Calculated properties

crystal  symmetry  system  method  volume per atom [Å³/atom]  lab value
ordered Hf₀.₇₅Zr₀.₂₅N  P6₃/mmc  -  r²SCAN  11.7  -
gallium titanium tantalum oxide (GaTiTaO₆)  P4₂nm  -  r²SCAN  10.7  -
TiSnO4  I41md  no spin  r²SCAN  11.3  -
Y3CuO6  P-1  -  r2SCAN+U  12.9  -
Y4In2O  I4/mmm  -  r²SCAN  25.2  -
double perovskite O₆Sr₂TaY  -  -  r2SCAN+rVV10  14.0  volume = 14.04 Å³/atom (293 K, diffraction)
calcium cadmium oxide (CaCd₄O₅)  P6̄m2  -  r²SCAN  15.5  -
Ta3V2B6  Cmmm  -  r²SCAN  9.9  -